{"compound": "monoclinic AgAsS2", "space_group": "Cc", "measured": "AgAsS2 (R-3): volume = 21.44 Å³/atom (diffraction)", "method": "GGA-PBE", "mean atomic volume [Å^3/atom]": 23.6}
{"compound": "tetragonal GaNbTe", "space_group": "I4/mmm", "method": "r2SCAN meta-GGA", "ρ [g/cm3]": 7.21, "E_coh [eV atom⁻¹]": 4.18, "total density of states (TDOS) at EF [per eV per atom]": 0.47}
{"compound": "tetragonal CsFeO2", "space_group": "I-42d", "method": "r2SCAN+U", "ρ [g/cm3]": 4.94, "formation energy ΔEcp relative to the most competing phases [meV/atom]": -107}
{"compound": "tetragonal Bi2AcO4I", "space_group": "P4/mmm", "method": "r2SCAN+rVV10", "formation energy [eV atom⁻¹]": -2.08}
{"compound": "tetragonal Er2MgGe2", "space_group": "P4/mbm", "method": "r2SCAN meta-GGA", "ρ [g/cm3]": 7.75, "formation energy ΔEcp relative to the most competing phases [meV/atom]": -25, "total density of states (TDOS) at EF [per eV per atom]": 0.24}
{"compound": "valentinite (Sb2O3)", "method": "r2SCAN+rVV10", "elastic shear modulus [GPa]": 30, "Young modulus [GPa]": 69}
{"compound": "trigonal BeAl2O4", "space_group": "P-3m1", "measured": "BeAl2O4 (chrysoberyl, Pnma): shear modulus = 160 GPa (single crystal, 298 K, isotropic average); BeAl2O4 (chrysoberyl, Pnma): Young's modulus = 470 GPa (single crystal, approximate value)", "method": "r2SCAN meta-GGA", "elastic shear modulus [GPa]": 151.8, "Young modulus [GPa]": 372}
{"compound": "orthorhombic Li9Mn2N2Cl7", "space_group": "Immm", "method": "r2SCAN meta-GGA", "formation energy [eV atom⁻¹]": -1.57}
{"compound": "monoclinic PdSi2Se5", "space_group": "Pm", "method": "optB86b-vdW", "mean atomic volume [Å^3/atom]": 24.7}
{"compound": "tetragonal SrMoO4", "space_group": "I4_1/amd", "measured": "SrMoO4 (I41/a): shear modulus = 33 GPa, Young's modulus = 87 GPa", "method": "r2SCAN meta-GGA", "elastic shear modulus [GPa]": 22.7, "Young modulus [GPa]": 61}
{"compound": "orthorhombic HgSO4", "space_group": "Pmn2_1", "method": "r2SCAN meta-GGA", "total magnetic moment per atom [μB per atom]": 0.00}
{"compound": "TlCuO3", "space_group": "R3c", "method": "r2SCAN meta-GGA", "energy of the lowest non-ferromagnetic order relative to the ferromagnetic state [meV per magnetic atom]": -140}
{"compound": "rhombohedral YCu3S3", "space_group": "R-3", "measured": "YCu3S3 (trigonal, P-3): band gap = 1.78 eV (conductivity)", "method": "HSE06 hybrid DFT", "calculated Eg (direct) [eV]": 2.54}
{"compound": "α-Fe2O3", "space_group": "R-3c", "measured": "density = 5.26 g/cm³ (α (hematite)), cohesive energy = 5.04 eV per atom (heats of formation)", "method": "r2SCAN meta-GGA", "ρ [g/cm3]": 5.32, "formation energy ΔEcp relative to the most competing phases [meV/atom]": -80, "E_coh [eV atom⁻¹]": 5.26}
{"compound": "orthorhombic AsClF4", "space_group": "Cmcm", "method": "HSE06 hybrid DFT", "calculated electronic band gap [eV]": 5.40}
{"compound": "D1a WNi4", "method": "r2SCAN meta-GGA", "ρ [g/cm3]": 12.24, "formation energy ΔEcp relative to the most competing phases [meV/atom]": -7, "E_coh [eV atom⁻¹]": 5.38, "total density of states (TDOS) at EF [per eV per atom]": 0.87}
{"compound": "hexagonal Y4RhC2O", "space_group": "P6_3/mmc", "method": "r2SCAN meta-GGA", "mean atomic volume [Å^3/atom]": 17.1}
{"compound": "hexagonal LiSc2NbC2", "space_group": "P6_3/mmc", "method": "r2SCAN meta-GGA", "bulk modulus [GPa]": 69}
{"compound": "monoclinic LuRuO4", "space_group": "C2/c", "method": "r2SCAN meta-GGA", "ρ [g/cm3]": 8.18, "formation energy ΔEcp relative to the most competing phases [meV/atom]": 56, "E_coh [eV atom⁻¹]": 5.88}
{"compound": "TlSe-type InGaTe2", "space_group": "I4/mcm", "method": "r2SCAN meta-GGA", "ρ [g/cm3]": 5.90, "formation energy ΔEcp relative to the most competing phases [meV/atom]": 103, "E_coh [eV atom⁻¹]": 2.80, "total density of states (TDOS) at EF [per eV per atom]": 0.00}
{"compound": "tetragonal EuRhPd", "space_group": "P4_122", "method": "r2SCAN meta-GGA", "elastic shear modulus [GPa]": 50, "Young modulus [GPa]": 131}
{"compound": "YNbO4", "space_group": "P2/c", "measured": "YNbO4 (C2/c): volume = 12.36 Å³/atom (diffraction)", "method": "PBEsol, at 300 K with vibrations", "atomic volume at 300 K with phonon contributions (PBEsol) [Å^3/atom]": 12.15}
{"compound": "trigonal CaMgMnBi2", "space_group": "P-3m1", "method": "HSE06 hybrid DFT", "formation energy [eV atom⁻¹]": -0.58}
{"compound": "hexagonal Ba12Cl5F19", "space_group": "P-62m", "method": "r2SCAN meta-GGA", "ρ [g/cm3]": 4.96, "formation energy ΔEcp relative to the most competing phases [meV/atom]": 5, "E_coh [eV atom⁻¹]": 5.27}
{"compound": "tetragonal TlCu3S2", "space_group": "P-42m", "method": "HSE06 hybrid DFT", "calculated electronic band gap [eV]": 2.10}
{"compound": "orthorhombic MnThO3", "space_group": "Pnma", "method": "r2SCAN+U", "total magnetic moment per atom [μB per atom]": 0.00}
{"compound": "orthorhombic VMnAs", "space_group": "Amm2", "method": "r2SCAN meta-GGA", "formation energy [eV atom⁻¹]": -0.39}
{"compound": "Cs3MnCl5", "space_group": "P63/mcm", "measured": "Cs3MnCl5 (Cs3CoCl5 type, I4/mcm): density = 3.3 g/cm³ (X-ray density)", "method": "r2SCAN+rVV10", "ρ [g/cm3]": 3.71, "formation energy ΔEcp relative to the most competing phases [meV/atom]": 92, "E_coh [eV atom⁻¹]": 3.45}
{"compound": "monoclinic BiGaO3", "space_group": "Cm", "method": "r2SCAN meta-GGA", "total magnetic moment per atom [μB per atom]": 0.00}
{"compound": "vacancy-ordered double perovskite Cs2ZrCl6", "measured": "Cs2ZrCl6 (Fm-3m): optical gap = 4.77 eV (nanostructure, UV-visible absorption onset)", "method": "G0W0 with the Bethe-Salpeter equation (from r2SCAN)", "calculated optical energy gap from BSE on top of G0W0 [eV]": 4.62, "G0W0-BSE energy of the first direct exciton [eV]": 4.64, "calculated exciton binding energy included in the optical gap [eV]": 1.88}
{"compound": "rhombohedral ZrNiBe2", "space_group": "R-3m", "method": "r2SCAN meta-GGA", "formation energy [eV atom⁻¹]": -0.32}
{"compound": "half-Heusler MgPdSb", "method": "r2SCAN meta-GGA", "elastic shear modulus [GPa]": 31.9, "Young modulus [GPa]": 86}